| compound | symmetry | experimental value | method | average volume per atom [Å³ per atom] |
|---|---|---|---|---|
| PrRh₂Sn₄ | Pnma | - | r2SCAN meta-GGA | 21.6 |
| RbPbPSe4 | P21/m | - | r2SCAN+rVV10 | 29.8 |
| Ba₆Rh₂PtAu | R3 | - | r2SCAN meta-GGA | 38.7 |
| Ca2VWO6 | C2/m | - | r2SCAN+U | 11.7 |
| DyBi₂O₄Cl | P4/mmm | volume 16.52 Å³/atom (diffraction) | r2SCAN meta-GGA | 16.7 |
| Hf₂Ni₃Zn | P4mm | - | r2SCAN meta-GGA | 14.5 |
| PdIn10S10 | Pbam | - | r2SCAN+rVV10 | 23.9 |
| MnAg₄Au₄ | I4/mmm | - | r2SCAN meta-GGA | 17.2 |
| Zr6CoS2 | Pnnm | - | r2SCAN meta-GGA | 19.0 |
| CaPtCd2 | Pnma | - | r2SCAN meta-GGA | 22.4 |
| KBeAs | P-6m2 | - | r2SCAN meta-GGA | 22.6 |
| Sc₃Pd₄Si₄ | Immm | - | r2SCAN meta-GGA | 16.2 |